DFT results

r2SCAN+rVV10 run on Mg4Zn2As2Te3 (P63/mmc) finished: K0 = 60 GPa
DFT (r2SCAN) run on Sr2ZnTaO5F (Pc), (11-2) surface finished: E_surf = 1.05 J m⁻²
DFT (r2SCAN) run on gold(I) iodide (P3221) finished: K0 = 7 GPa; vs measured: AuI (P42/ncm): bulk modulus 18.1 GPa (295 K, synchrotron powder XRD in a diamond-anvil cell to 3.3 GPa)
G₀W₀@r2SCAN (with r2SCAN's spin-orbit coupling added) run on Cs2HfO3 (Cmcm) finished: calculated spin-orbit-corrected G0W0 minimum direct gap = 6.22 eV, calculated energy difference between the lowest direct and fundamental quasiparticle gaps (G₀W₀ including spin–orbit coupling) = 0.04 eV
r2SCANh run on Mg7Be8InS16 (P1) finished: calculated band gap including spin-orbit coupling = 1.50 eV, formation energy with respect to competing phases = 102 meV per atom
HSEsol run on CdIn3Ge3SbO14 (R-3m) finished: calculated electronic band gap = 2.80 eV
r2SCAN+rVV10 run on potassium tetratungstate (P-3) finished: E_form = -2.39 eV/atom
r2SCAN+U run on CdNi3F8 (R-3) finished: cell volume per atom = 11.0 Å^3/atom